First-principles data

Crystal; Symmetry; Method; Average volume per atom [Å^3/atom]; measured
LaPtAg; Pnma; DFT (r2SCAN); 23; -
Na2AgRhO4; P2/m, No. 10; DFT (r2SCAN); 12; -
RbLiCo2Br8; P-1; r2SCAN+U+rVV10; 29; -
LaYbZn2; Fm-3m, No. 225; DFT (r2SCAN); 25; -
Ba3SrAg; Cm, No. 8; DFT (r2SCAN); 51; -
RbKAgCl3; P21/m; r2SCAN+rVV10; 31; -
C15H15CuNO5; P21, No. 4; r2SCAN+rVV10; 9; -
Ca3UO6; P21/c, No. 14; DFT (r2SCAN); 14; Ca3UO6 (P21): volume 14.16 Å³/atom (diffraction)
Fr2SiB4O9; C2, No. 5; DFT (r2SCAN); 15; -
FeCoGaAl; Pmmm, No. 47; DFT (r2SCAN); 12; -
KIn(SeO3)2; Pnma, No. 62; DFT (r2SCAN); 16; volume 15.22 Å³/atom (200 K, diffraction)
Ba6Mn5O15; R32; r2SCAN+U; 14; -
Mg5Rh6Al; Immm, No. 71; DFT (r2SCAN); 14; -
GaRuF6; R-3, No. 148; DFT (r2SCAN); 12; -
PtAu5; Cmmm, No. 65; DFT (r2SCAN); 17; -
La5PSe4; I4/mmm, No. 139; r2SCAN+rVV10; 28; -